Simulation summary

With DFT (PBEsol), we obtain for wurtzite ZnTe (biaxial ε<sub>∥</sub> = -2.4%, (0001) plane) a lowest Γ-point phonon frequency excluding acoustic modes (imaginary reported as negative) of 35.94 cm^-1, a mean κ<sub>lat</sub> (T = 300 K) of 16.88 W/m-K, a lattice thermal conductivity κ<sub>⊥</sub> (normal to c) at 300 K of 16.74 W/m-K and a Tr(κ<sub>L</sub>)/3 at 300 K with zero isotopic mass variance of 17.66 W/m-K. Measurements on unstrained ZnTe (F-43m) find a thermal conductivity of 0.18 W/(cm K) (300 K, lattice part) and a thermal conductivity of 18 W/(m K) (300 K).

With DFT (PBEsol), we obtain for Ta<sub>2</sub>VNbC<sub>2</sub> (P3m1) an intrinsic resistivity at 300 K of 30.4 μΩ cm.

With DFT (PBEsol), we obtain for Al (12 GPa) an average DOS within approximately ±0.2 eV of the Fermi level of 0.355 states/eV per atom, a mean carrier speed at the Fermi energy of 14.62 10⁵ m/s, an intraband plasma frequency ω<sub>p</sub> (isotropic average) of 12.35 eV and a direction-averaged resistivity scaling figure of merit (ρ<sub>0λ</sub>) of 5.148 10⁻¹⁶ Ω m². In experiments on Al (Fm-3m) at ambient pressure, the plasma energy is 12.5 eV (by fitting optical data) and the product of resistivity and mean free path is 7.6 10⁻¹⁶ Ω m² (single crystal, by Fuchs' model, residual resistivity against thickness).

With DFT (PBEsol), we obtain for 8H-SiC (P6<sub>3</sub>mc) (P63mc configuration 2 prior to optimization) an energy relative to the P63mc (form 1) phase of 0.32 meV/atom.